First-principles data

| Crystal | Symmetry | System | Theory | Remark | Result | observed |
|---|---|---|---|---|---|---|
| SnPbSTe (11-20) surface | No. 160 | 6.5 Å thin film | WC | - | ionization potential 4.4 eV | - |
| Zn<sub>2</sub>CdMg<sub>2</sub>O<sub>5</sub> | No. 160 | neutral Cd<sub>Zn</sub> (site 1 of 2), 30 atoms/cell | GGA-PBE | - | mean radial displacement of the defect's first coordination shell (positive outward) 0.177 Å; maximum change in position of a host atom 0.184 Å | - |
| CrLaAsS | No. 129 | neutral Vac<sub>La</sub>, relative to the pure elements, supercell of 32 atoms | GGA-PBEsol | - | formation energy E<sub>f</sub> 6.4 eV | - |
| CdMgO<sub>2</sub> | No. 115 | - | HSE03 | - | calculated E<sub>g</sub> 2.3 eV | - |
| GeSn<sub>4</sub>SiN<sub>8</sub> | No. 6 | - | GGA-PBE | - | electron band mass 0.16 m_0 | - |
| TaHfB<sub>2</sub> (110) surface | No. 123 | 7.0 Å thin film | GGA-PBEsol | doubtful | D(E) averaged from about 0.2 eV below to about 0.2 eV above E<sub>F</sub> 0.681 states/eV per atom | - |
| YTlS<sub>2</sub> (11-20) surface | No. 166 | 4.0 Å thin film | HSE06@PBE | - | ionization potential 6.0 eV | - |
| SnCu<sub>3</sub> (0001) surface | No. 194 | 6.3 Å thin film | DFT-LDA | - | D(E) averaged from about 0.2 eV below to about 0.2 eV above E<sub>F</sub> 0.376 states/eV per atom | - |
| CdMgSSe (11-20) surface | No. 156 | 12.5 Å thin film | GGA-PBEsol | - | ionization potential 6.2 eV | - |
| CuBa<sub>2</sub>O<sub>3</sub> (001) surface | No. 71 | 6.5 Å thin film | GGA-PBEsol | - | surface energy 0.5 J/m² | - |
| β-Ge<sub>3</sub>N<sub>4</sub> (0001) surface | No. 176 | 6.2 Å thin film | GGA-PBE | - | ionization potential 6.1 eV | - |
| Cd<sub>5</sub>S<sub>3</sub>Te<sub>2</sub> (100) surface | No. 119 | 6.6 Å thin film | GGA-PBE | - | nearest-neighbor distance averaged over all atoms 2.614 Å; film thickness t from the outermost nuclear positions 5.123 Å; minimum interatomic distance 2.520 Å | - |
| GaAlP<sub>2</sub> (11-20) surface | No. 156 | 5.8 Å thin film | HSE06@PBE | - | ionization potential 6.2 eV | - |
| NaK<sub>3</sub>Se<sub>2</sub> | No. 115 | - | SevenNet-l3i5+D3(BJ) (machine-learned potential) | - | modulus of rigidity (Hill average) 6.48 GPa; VRH Young's modulus 17.52 GPa; highest Γ-point phonon frequency of the simulation cell 161.2 1/cm; mixing enthalpy with respect to Fm-3m K<sub>2</sub>Se and Fm-3m Na<sub>2</sub>Se 32.44 meV per atom | - |
| K2WBr5Cl | I4mm | - | GGA-PBE | - | cell volume per atom 32 Å3/atom | - |
| ScZrCo4 | F-43m | Pd substituting for Co, 1 in 16 | GGA-PBEsol | - | average distance from the dopant site to its 6 nearest neighbors 2.504 Å | - |
| AlIn<sub>4</sub>P<sub>5</sub> | No. 160 | - | GGA-PBE | - | cell volume per atom 25 Å3/atom | - |
| beta-Ga<sub>2</sub>O<sub>3</sub> | No. 12 | N<sub>O</sub> (site 3 of 3), 16.7% N doping | r²SCAN | - | total spin moment per cell 1 Bohr magnetons; maximum spin magnetic moment on a single atom 0.318 Bohr magnetons | - |
| Sn<sub>3</sub>C<sub>2</sub>Ge (11-20) surface | No. 156 | 5.7 Å thin film | GGA-PBEsol | - | D(E) averaged from about 0.2 eV below to about 0.2 eV above E<sub>F</sub> 0.403 states/eV per atom | - |
| PdSb<sub>2</sub> (001) surface | No. 15 | 9.0 Å thin film | DFT-LDA | doubtful: it includes the strain energy of another functional's geometry | surface energy 1.0 J/m² | - |
| CrSb<sub>2</sub> | No. 58 | Sn<sub>Sb</sub>, 1/16 substitution | HSE | not the ground state | total spin moment per cell 25.76 Bohr magnetons; maximum spin magnetic moment on a single atom 3.405 Bohr magnetons | - |
| Al<sub>4</sub>GaAs<sub>3</sub>Sb<sub>2</sub> | No. 8 | Si<sub>Al</sub> (next to 3 As and 1 Sb), 1/12 substitution | MACE-MPA-0+D3(BJ) (machine-learned potential) | - | substitutional energy 1.1 eV | - |
| TiWSi<sub>2</sub> | No. 187 | - | GGA-PBE | - | wavenumber of the lowest-lying optical phonon at the Brillouin zone centre (negative if imaginary) 158.4 1/cm | - |
| 6R-CaSi2 | R-3m | - | GGA-PBEsol | - | cell volume per atom 21 Å3/atom | CaSi2 (P-3m1): volume 22.25 Å³/atom (diffraction) |
| CuTi (11-20) surface | No. 187 | 7.9 Å thin film | GGA-PBE | doubtful: it includes the strain energy of another functional's geometry | surface energy 1.5 J/m² | - |
| α-quartz BeF2 | P3121 | neutral Be vacancy, 27-atom cell, Be-rich | r2SCAN+rVV10 | - | formation energy E<sub>f</sub> 12.9 eV | - |
| GaRu<sub>2</sub>P | No. 4 | - | GGA-PBE | - | K<sub>0</sub> 174 GPa | - |
| Sn<sub>2</sub>GeSi | No. 5 | - | GGA-PBE | - | cell volume per atom 29 Å3/atom | - |
| AlBNAs (010) surface | No. 8 | 5.3 Å thin film | r²SCAN | doubtful: it includes the strain energy of another functional's geometry | surface energy 0.5 J/m² | - |
| chalcopyrite GaAgSe<sub>2</sub> | - | - | r²SCAN | - | formation energy per atom -0.5 eV per atom | formation enthalpy -239.4 kJ/mol (298 K, EMF) |
| Ga<sub>3</sub>Ta | - | (100) slab, with a thickness of about 10 Å | optB86b-vdW | - | calculated E<sub>g</sub> 0.0 eV | - |
| monoclinic GaTe | C2/m | sheet, 2 layers | HSE06@PBE | - | calculated E<sub>g</sub> 1.8 eV | GaTe (C2/m): band gap 1.67 eV (nanostructure, 4 layers, room-temperature photoluminescence peak) |